DFT (PBEsol) run on VFeCl6, sheet, on the lattice of VFeBr6 finished: work function = 6.22 eV
r2SCAN meta-GGA run on Tl2CO3 (C2/m), +1.5% biaxial strain in the (010) plane finished: lattice constant a = 11.19 Å, lattice constant b = 5.465 Å, lattice constant c = 7.023 Å, density = 7.364 g/cm³, mean distance to the nearest neighbour = 1.778 Å, shortest distance from C to its first shell of neighbours = 1.294 Å [observed: unstrained Tl2CO3 (monoclinic, C2/m): density = 7.11 g/cm³ (298 K)]
rev-vdW-DF2 run on hexagonal InCaNH2 (P-6m2), P = 2 GPa finished: change in volume = -11.44 %
DFT (PBEsol) run on trigonal Sn2GeSeTe2 (P3m1) finished: volume = 27.9 Å³ per atom
PBEsol+SOC run on L10 AlTi finished: density of states within about 0.2 eV of the Fermi level = 0.913 states/eV per atom, mean Fermi velocity = 3.682 10⁵ m/s
BLYP run on orthorhombic Ru3VZr2Si3 (Amm2) finished: density of states within about 0.2 eV of the Fermi level = 0.608 states/eV per atom, spin polarisation near the Fermi level = 18.65 %, largest spin moment on one atom = 0.921 μB
r2SCAN meta-GGA run on GeSiO4 (P-6m2) finished: volume = 18.7 Å³ per atom
PBE+D3(BJ) run on TaF5 (I4/m) (remark: doubtful) finished: volume = 15.2 Å³ per atom [observed: TaF5 (C2/m): volume = 14.23 Å³/atom (diffraction)]